Computed values

Compound  Space group  Case  Method  Remark  Result  measured
InTiY₂N  #123  fixed Y₂HfInN cell  rev-vdW-DF2  -  total magnetic moment per atom 0.21 μ_B/atom  -
Hg₃Cd₂S₃Se₂  #44  biaxially strained by +2.4% in the (001) plane, cell otherwise fixed  PET-OMat-S (machine-learned potential)  -  lowest Γ-point phonon frequency excluding acoustic modes (imaginary reported as negative) 23.46 1/cm  -
Nb4Pt  Fmmm  on the lattice of Nb4Ni  DFT-r2SCAN  without LO-TO splitting  top zone-centre optical mode 234 1/cm  -
CdAg₂SiO₄  #121  -  SevenNet-0 (machine-learned potential)  -  lowest Γ-point phonon frequency excluding acoustic modes (imaginary reported as negative) 28.34 1/cm  -
AlSrN  #129  -  DFT-HSE06  -  K0 70 GPa  -
CrB₄  #71  -  DFT-PBEsol  -  cell volume per atom 7.3 Å^3/atom  volume 7.45 Å³/atom (diffraction)
BaMgSbH  P3m1  -  GLLB-SC  -  electron effective mass m* 0.35 m₀  -
LaRuSi  P4/nmm  -  HISS  -  calculated E_gap 0.00 eV  -
cubic TaKO₃  -  initial space group P4mm  DFT-HSE06  -  calculated E_gap 3.52 eV  band gap 3.6 eV (perovskite)
Ag2HgGeSe2Te2  Fmm2  +1.5% uniaxial strain along [100]  SG4  without LO-TO splitting  top zone-centre optical mode 237 1/cm  -
Cd₅OSe₄  #119  -  M06-2X  -  calculated smallest valence-to-conduction band gap at the same k-point 3.701 eV  -
PtW₂  #140  -  EAM (force field)  -  shear modulus (VRH average) 118.0 GPa; aggregate Young's modulus Y (VRH) 316.8 GPa; elastic tensor component C11 435.1 GPa; elastic tensor component C12 290.3 GPa; elastic tensor component C13 263.6 GPa; elastic tensor component C33 524.0 GPa  -
cubic CdSe  #216  uniaxial strain ∥ [110]: +3%, transverse dimensions constant  bond-order (force field)  -  E_strain 6.202 meV per atom; applied uniaxial stress (σ > 0 for tension) 2.349 GPa  -
Pd₈CuCo  #65  -  EAM (force field)  -  cell volume per atom 14.2 Å^3/atom  -
GaBa₂SbO₆  #225  -  B3PW91  -  cell volume per atom 13.1 Å^3/atom  -
RuWHf₂  #123  -  DFT-r2SCAN  -  ρ0λ within the basal plane 6.912 10⁻¹⁶ Ω m²; bulk resistivity × MFP, c direction 9.528 10⁻¹⁶ Ω m²  -
Zn₄SnS₅  #44  -  DFT-HSE06  without LO-TO splitting  top zone-centre optical mode 328 1/cm  -
CoZrGe₂  #129  -  DFT-r2SCAN  -  cell volume per atom 16.0 Å^3/atom  -
Ni₃CoMn  #8  -  MACE-MPA-0 (machine-learned potential)  -  shear modulus (VRH average) 86.59 GPa; aggregate Young's modulus Y (VRH) 221.6 GPa; maximum zone-centre phonon frequency ω_max of the modelled cell 229.9 1/cm; ΔH_mix relative to MnNi₄ (I4/m) and MnCo₄ (I4/m) 16.68 meV per atom; VRH Poisson's ratio 0.280; aggregate compressional wave velocity VP 5.778 km s⁻¹  -
Ca2AuSb  I4/mmm  -  DFT-PBEsol  -  maximum zone-centre phonon frequency ω_max of the modelled cell 226.3 1/cm  -
GaAuSe₂  #84  ε_biax = +1% in the (110) plane  DFT-HSE06  -  calculated smallest valence-to-conduction band gap at the same k-point 3.813 eV  -
Sr4SnTe5  I4/mmm  +1.5% uniaxial strain along [001]  SG4  -  calculated E_gap 0.78 eV  -
Sr2ScLaIr  P4/mmm  -  DFT-HSE06  -  K0 37 GPa  -
Cu₂SiO₃  #36  -  PET-MAD-S 1.6+D3(BJ) (machine-learned potential)  -  lowest Γ-point phonon frequency excluding acoustic modes (imaginary reported as negative) 60.08 1/cm  -